Computed values

| Formula | Symmetry | experimental value | Method | Average volume per atom [Å³ per atom] |
|---|---|---|---|---|
| hexagonal ThNi5 | P6/mmm, no. 191 | volume = 14.02 Å³/atom (diffraction) | r2SCAN | 13.7 |
| orthorhombic ZrMnB4 | Pbam, no. 55 | - | r2SCAN | 8.9 |
| triclinic BaMg3TiN4 | P-1, no. 2 | - | r2SCAN | 14.0 |
| orthorhombic Sc(CH3PO3)F·H2O | P212121, no. 19 | volume = 10.21 Å³/atom (93 K, diffraction) | r2SCAN | 10.2 |
| tetragonal Sr3Ti2O6 | I4/mmm, no. 139 | - | r2SCAN | 13.9 |
| cubic Ti3ON3 | I-43m, no. 217 | - | r2SCAN | 10.7 |
| AgZn2InSe4 | I-42m | - | r²SCAN+rVV10 | 24.9 |
| orthorhombic La12Co5In | Immm, no. 71 | - | r2SCAN | 28.6 |